{"compound": "tetragonal Cd2SPo", "space_group": "I-42d", "method": "HSE06", "volume [Å³/atom]": 31}
{"compound": "tetragonal NaLiGa2S4", "space_group": "I-4", "method": "PET-OMAD-S (machine-learned potential)", "volume [Å³/atom]": 21}
{"compound": "orthorhombic In2Au4SbBi", "space_group": "Fmmm", "method": "PET-OMat-S (machine-learned potential)", "volume [Å³/atom]": 25}
{"compound": "orthorhombic W5Ag", "space_group": "Cmmm", "system": "(001) biaxial strain, ε = +1%", "method": "PBEsol", "volume [Å³/atom]": 16}
{"compound": "HgZnSn2Sb4", "space_group": "I-4", "system": "at 4.5 GPa", "method": "HSE06", "volume [Å³/atom]": 31}
{"compound": "orthorhombic Pb2BiInS5", "space_group": "Cmc21", "method": "GAM", "remark": "doubtful: it relaxed to a cell whose proportions differ from the given one's by over 8%", "volume [Å³/atom]": 29}
{"compound": "monoclinic KH2N", "space_group": "P21/m", "method": "PET-MAD-S 1.6 (machine-learned potential)", "volume [Å³/atom]": 13, "lab value": "volume = 13.86 Å³/atom (diffraction)"}
{"compound": "tetragonal silver tetrathiotungstate", "space_group": "I-42m", "system": "+3% uniaxial deformation along [100]", "method": "LDA", "volume [Å³/atom]": 22}
{"compound": "orthorhombic CsLu2F7", "space_group": "Cmmm", "method": "PBEsol", "volume [Å³/atom]": 17}
{"compound": "monoclinic Rb2ThAu2Se4", "space_group": "C2/m", "method": "PET-MAD-S 1.6 (machine-learned potential)", "volume [Å³/atom]": 29}
{"compound": "hexagonal Ba2CuAu", "space_group": "P63/mmc", "system": "+1.5% uniaxial deformation along [1-100]", "method": "PBEsol", "volume [Å³/atom]": 36}
{"compound": "rhombohedral rhodium(IV) oxide", "space_group": "R-3m", "method": "HSE06+D3(BJ)", "volume [Å³/atom]": 11}
{"compound": "rhombohedral AlB3As4", "space_group": "R3m", "method": "HSE06", "volume [Å³/atom]": 16}
{"compound": "CsCd2", "space_group": "Imma", "method": "r²SCAN", "remark": "doubtful: two programs disagree under PBEsol", "volume [Å³/atom]": 37}
{"compound": "Nb3In", "space_group": "Pm-3n", "system": "at 6 GPa", "method": "SG4", "volume [Å³/atom]": 18, "lab value": "Nb3In (Pm-3n) at ambient pressure: volume = 18.64 Å³/atom (diffraction)"}
{"compound": "Sc2RuIn", "space_group": "P4/mmm", "system": "at 6 GPa", "method": "HSE06", "volume [Å³/atom]": 18, "lab value": "Sc2RuIn (P4/mmm) at ambient pressure: volume = 19.23 Å³/atom (293 K, diffraction)"}